Simulation summary

formula & space group & case & theory & remark & result & measured \\
\hline
Nb$_{3}$TaO$_{8}$ & Pmmm, no. 47 & - & SevenNet-0 (machine-learned potential) & without LO-TO splitting & highest phonon wavenumber at q = 0 (without LO–TO splitting) 609 cm⁻¹ & - \\
CsCl-type NiMn & - & - & PBE & not the ground state & volume 12 Å^3/atom & volume 13.23 Å³/atom (diffraction) \\
SnGe & P6$_{3}$/mmc, no. 194 & under 4.5 GPa pressure & GFN1-xTB (tight binding) & - & volume 20 Å^3/atom & - \\
L12 Pd$_{3}$Sc & Pm$\bar{3}$m, no. 221 & - & PBE & - & bulk elastic modulus 147 GPa & - \\
Ru$_{2}$SrPbO$_{6}$ & Imm2, no. 44 & - & revTPSS & - & N(E) within ~0.2 eV of E$_{F}$ 0.399 states/eV per atom; spin polarization P close to the Fermi level -37.89 %; largest local spin magnetic moment μ$_{spin}$ 1.279 μ_B & - \\
Mn$_{6}$Nb$_{7}$B$_{2}$C$_{6}$ & P6/m, no. 175 & - & PBE & - & largest local spin magnetic moment μ$_{spin}$ 1.090 μ_B & - \\
hexagonal NiMg$_{2}$ & - & -1% uniaxial deformation along [0001] & LDA & - & mean transverse strain ε$_{trans}$ 0.232 % & - \\
antimony phosphide & - & isolated sheet & PBEsol & - & calculated minimum direct band gap 0.257 eV & - \\
AlCoTa & Cmmm, no. 65 & - & EAM (force field) & doubtful: it relaxed to a cell whose proportions differ from the given one's by over 8% & bulk elastic modulus 151 GPa & - \\
rubidium hexachloroplumbate & Fm$\bar{3}$m, no. 225 & - & SevenNet-0 (machine-learned potential) & - & ΔE$_{f}$ -1.4 eV atom⁻¹ & formation enthalpy -1293 kJ/mol (single crystal, 298 K) \\
MoNb$_{3}$S$_{7}$Se & P3m1, no. 156 & (0001) biaxial strain, ε = +0.5% & PBE+D3(BJ) & - & out-of-plane strain normal to (0001) -0.171 % & - \\
Ga$_{2}$TeSe & P$\bar{6}$m2, no. 187 & (0001) biaxial strain, ε = +1.2% & PBE+D3(BJ) & - & energy difference ΔE with respect to the unstrained lattice 1.988 meV/atom; average of the two in-plane principal stresses (tension taken as positive) 0.954 GPa & - \\
Mn$_{2}$SeTe & P2/m, no. 10 & +1.5% uniaxial deformation along [001] & rSCAN & - & calculated electronic band gap 0.6 eV & Mn2SeTe (alloy, P63mc): band gap 2.7 eV (film, UV-visible optical transmission) \\
Hf3Ni2Si3 & Cmcm & -1% biaxial strain in the (001) plane & PET-OMat-S (machine-learned potential) & - & volume 15 Å^3/atom & unstrained Hf3Ni2Si3 (Cmcm): volume 15.35 Å³/atom (diffraction) \\
VBiBa$_{2}$O$_{6}$ & I4/m, no. 87 & - & PET-OMat-S (machine-learned potential) & - & lowest zone-center optical phonon frequency (negative if imaginary) -117.3 cm⁻¹ & - \\
In2AlGaO6 & R3 & -3% biaxial strain in the (0001) plane, other dimensions held & PBE & - & static dielectric constant κ 13 & - \\
Zn$_{3}$Cd$_{3}$S$_{4}$Se$_{2}$ & P3m1, no. 156 & - & HSE06@PBE & - & calculated electronic band gap 1.5 eV & - \\
In$_{3}$Y$_{2}$Ag$_{3}$ & P$\bar{6}$m2, no. 187 & - & PBEsol & - & volume 24 Å^3/atom & - \\
MoSSe & - & isolated sheet, both in-plane lattice constants changed by -3% & PBEsol & - & energy difference ΔE with respect to the unstrained lattice 28.52 meV/atom; average in-plane stress (tensile positive) -5.325 N/m & - \\
HZO & P$\bar{4}$m2, no. 115 & ε$_{biax}$ = -2.25% in the (001) plane, all other strains zero & HSE06@PBE & - & calculated electronic band gap 6.4 eV & - \\
CuS & F-43m & - & r²SCAN & - & N(E) within ~0.2 eV of E$_{F}$ 0.800 states/eV per atom; average Fermi velocity 5.019 10⁵ m/s; G$_{VRH}$ 17.85 GPa; Hill Young's modulus E$_{H}$ 50.33 GPa; c$_{11}$ 105.8 GPa; c$_{12}$ 87.06 GPa & - \\
Zr$_{4}$HfO$_{10}$ & I4/m, no. 87 & (100) biaxial strain, ε = +1.5% & PBE & - & c-axis lattice parameter 5.189 Å; D$_{calc}$ 6.857 g/cm3; mean distance to the closest neighbouring atom 2.212 Å; shortest O–X distance (X in the first shell) 2.207 Å; longest O–X distance (X = first-shell neighbor) 2.248 Å; out-of-plane strain normal to (100) -0.992 % & - \\
AlGa$_{4}$NAs$_{4}$ & I$\bar{4}$m2, no. 119 & - & PBE+D3 & - & volume 21 Å^3/atom & - \\
cubic lead zirconate & - & - & AM05 & - & volume 14 Å^3/atom & PbZrO3 (Pbam): volume 14.25 Å³/atom (300 K, diffraction) \\